First-principles data

Zn3As2 (P63mc) (no spin) was studied in r2SCAN+rVV10, where its volume equals 20.0 Å³ per atom. As measured, Zn3As2 (Pn-3m) has a volume of 19.61 Å³/atom (diffraction). CsKP2 (P212121) was studied in r2SCAN+rVV10, where its volume equals 31.3 Å³ per atom. Within r2SCAN+U, rhombohedral CrMoO₃ (R3̄, #148) is found to have a volume of 10.8 Å³ per atom. Within DFT-r2SCAN, AlTi3N5 (P3m1) is found to have a volume of 10.7 Å³ per atom. Within r2SCAN+U, monoclinic Mg₇Mo₂O₁₀ (C2, #5) is found to have a volume of 10.3 Å³ per atom. Cu2RuO5 (Cmmm) was studied in DFT-r2SCAN, where its volume equals 11.8 Å³ per atom. monoclinic FeNi₂Bi (C2/m, #12) was studied in r2SCAN+rVV10, where its volume equals 17.0 Å³ per atom. Within r2SCAN+U+rVV10, orthorhombic Bi₂Co₂O₅ (Iba2, #45) is found to have a volume of 14.8 Å³ per atom.